First-principles data

| Formula | Space group | System | lab value | Theory | Remark | Result |
|---|---|---|---|---|---|---|
| pyrochlore Sc2Si2O7 | Fd-3m | at 4 GPa | - | r2SCAN | - | frequency of the lowest Γ-point optical mode (negative values denote imaginary frequencies) 42.97 1/cm |
| Cd$_4$S$_3$Te | Cm | uniaxially strained by -0.5% along [100] | - | HSE06 | - | cell parameter a 15.73 Å; unit-cell parameter b 4.295 Å; cell length c 7.404 Å; crystallographic density D$_x$ 5.045 g cm⁻³; mean nearest-neighbour (NN) spacing 2.586 Å; shortest S nearest-neighbour distance 2.540 Å |
| Si$_2$Y | P6/mmm | +1.6% strain along [0001], no Poisson relaxation | - | LDA | without LO-TO splitting | maximum zone-center phonon frequency (no LO-TO splitting) 424 1/cm |
| Cd$_2$STe | Pmn2$_1$ | at a pressure of 1.5 GPa | - | LDA | - | mean atomic volume 27.8 A^3/atom |
| Ca$_2$Co$_3$FeP$_2$Si$_2$ | C2 | +2.4% equibiaxial strain in (001), other strain components zero | - | r2SCAN | - | frequency of the lowest Γ-point optical mode (negative values denote imaginary frequencies) 161.4 1/cm |
| fluorite-type CoSi$_2$ | - | under biaxial strain of +1% in the (111) plane | unstrained CoSi2 (Fm-3m): volume = 12.87 Å³/atom (diffraction) | PBEsol | - | mean atomic volume 12.7 A^3/atom |
| Al$_3$GaN$_4$ | R3m | under biaxial strain of -2% in the (0001) plane | - | r2SCAN | - | cell parameter a 3.050 Å; cell length c 30.73 Å; crystallographic density D$_x$ 4.158 g cm⁻³; mean nearest-neighbour (NN) spacing 1.878 Å; shortest Ga nearest-neighbour distance 1.905 Å; d$_{max}$ from Ga to its first coordination shell 1.952 Å |
| MoSnW | I4/mmm | - | - | PBEsol | - | bulk modulus B 167 GPa |
| AgHf$_4$N$_2$Sn | P$\bar{6}$m2 | - | - | r2SCAN+rVV10 | - | enthalpy of formation -1.07 eV/atom |
| Li$_2$Se$_3$Sn$_2$ | C2/m | - | - | r2SCAN | - | enthalpy of formation -0.83 eV/atom |
| L10 MnPd | - | - | volume = 14.84 Å³/atom (diffraction) | HSE06 | - | mean atomic volume 15.5 A^3/atom |
| rock-salt ZrC | Fm-3m | - | volume = 12.98 Å³/atom (298 K, diffraction) | r2SCAN | - | mean atomic volume 13.1 A^3/atom |